First-principles data

CsRbH4N2 [Pm], +1.5% (001) biaxial strain / DD-r2SCANH / calculated VBM–CBM gap 5.2 eV
Cd2SnGeAs4 [I-4] / r2SCANh+SOC / calculated VBM–CBM gap 0.4 eV
VWPt2 [Cmmm] / PBEsol+DMFT / calculated VBM–CBM gap 0.0 eV
InB3N4 [Cm], -0.5% biaxial strain in the (001) plane / evGW@r2SCAN / calculated VBM–CBM gap 1.8 eV
CsAu2F3 [Immm], constrained to the CsAg2F3 lattice / WC / calculated VBM–CBM gap 0.0 eV
Ta2PdSi2 [Immm] / HSE03 / calculated VBM–CBM gap 0.0 eV
Ba2PbSnSe3S [Pm] / N12 / calculated VBM–CBM gap 1.3 eV
SrPdCuGe2 [I-4m2], under 4 GPa / hybrid DFT (HSE06) / calculated VBM–CBM gap 0.0 eV
InAlSSe [Pm] / rev-vdW-DF2 / calculated VBM–CBM gap 0.9 eV
LiGaTe2 [P3m1], on the lattice of LiAlTe2 / hybrid DFT (HSE06) / calculated VBM–CBM gap 0.3 eV; vs lab value: unstrained LiGaTe2 (I-42d): band gap 2.41 eV
Ga6N2PAs3 [P3m1] / DFT (r2SCAN) / calculated VBM–CBM gap 0.0 eV
Ti2CN4 [P-3m1], constrained to the Hf2CN4 lattice / PBE0 / calculated VBM–CBM gap 2.4 eV
TiNbMoCu [F-43m], +1% (001) biaxial strain / HSEsol / calculated VBM–CBM gap 0.0 eV
rhombohedral Sb [R-3m], applied [1-100]–[0001] shear of +3.38% / LDA (VWN) / calculated VBM–CBM gap 0.0 eV; vs lab value: unstrained Sb (amorphous): band gap 0.1 eV
TaW2Nb [Pm] / DFT-PBEsol / calculated VBM–CBM gap 0.0 eV